| formula | symmetry | case | functional | remark | result | measured |
|---|---|---|---|---|---|---|
| MgHfAl2 | P4/mmm | neutral Al vacancy, 32-atom cell | r²SCAN+rVV10+SOC | - | electronic density of states near the Fermi level (within about 0.4 eV) 0.318 states/eV per atom | - |
| rhombohedral Y4Zn3Sn | No. 166 | - | r²SCAN+D3(BJ)-ATM | - | electronic density of states near the Fermi level (within about 0.4 eV) 0.595 states/eV per atom | - |
| monoclinic Cd4SnSe5 | No. 12 | neutral tin-on-selenium antisite defect (site 1 of 3), simulation box of 30 atoms | DFT-LDA | - | electronic density of states near the Fermi level (within about 0.4 eV) 0.193 states/eV per atom | - |
| monoclinic barium azide (BaN6) | No. 11 | (010) slab, 10.8 Å thick film | PET-OMAD-S (machine-learned potential) | - | surface energy σ 0.3 J/m^2 | - |
| kusachiite (copper bismuth oxide) | - | - | r2SCAN meta-GGA | not the ground state | theoretical maximum gap around the Fermi energy 0.713 eV; theoretical HOMO-LUMO energy gap ΔE_HL 0.713 eV | band gap = 1.75 eV |
| monoclinic Mg13Mn(110) surface | No. 12 | 14.2 Å thick film | r2SCAN meta-GGA | not the ground state | mean nearest-neighbour distance 2.957 Å; distance between the top and bottom atomic planes of the slab 12.96 Å; smallest interatomic separation 2.867 Å | - |
| MnB4 | Pnnm | (010) surface, 10.7 Å film | mBEEF | doubtful: it includes the strain energy of another functional's geometry | surface energy σ 4.2 J/m^2 | - |
| tetragonal V3Au2 | No. 139 | neutral vacant gold site, supercell size: 25 atoms, chemical potential limit: Au-rich | MS0 | doubtful: it includes the strain energy of another functional's geometry | defect formation enthalpy ΔH_f 1.8 eV | - |
| Hf2SnS4Se2 | P3m1 | neutral S vacancy (site 3 of 4), 36-atom cell, from the pure elements | r²SCAN+D3(BJ) | - | defect formation enthalpy ΔH_f 2.0 eV | - |
| beta-sodium borohydride | No. 137 | - | r2SCAN meta-GGA | - | unit-cell parameter a 4.270 Å; c lattice constant 5.777 Å | a = 4.332, c = 5.869 Å (10 K, neutron powder diffraction) |
| trigonal ScHfN | No. 156 | - | optB88-vdW | doubtful: it includes the strain energy of another functional's geometry | formation energy per atom -1.4 eV per atom | - |
| orthorhombic ZrCoSi3 | No. 65 | neutral vacant cobalt site, relative to the pure elements, supercell of 50 atoms | DFT-LDA | doubtful: it includes the strain energy of another functional's geometry | defect formation enthalpy ΔH_f 1.8 eV | - |
| tetragonal Cs3ReO4(100) surface | No. 121 | 13.4 Å thick film | r2SCAN meta-GGA | - | theoretical bandgap energy 1.4 eV | - |
| monoclinic sodium permanganate (NaMnO4) | No. 14 | neutral vacant oxygen site (site 4 of 4), simulation box of 24 atoms | B3LYP | - | theoretical HOMO-LUMO energy gap ΔE_HL 2.246 eV; total spin moment per cell 2 μ_B; largest atomic spin magnetic moment 0.791 μ_B | - |
| Ga2SbS4 | I4/m | (100) surface, 7.2 Å film | rev-vdW-DF2 | - | electronic density of states near the Fermi level (within about 0.2 eV) 0.679 states/eV per atom | - |
| monoclinic CoPd2Se4 | No. 12 | - | SCAN | doubtful: it includes the strain energy of another functional's geometry | alloy formation enthalpy from the C2/m parent compounds Pd3Se4 and Co3Se4 53.12 meV atom⁻¹ | - |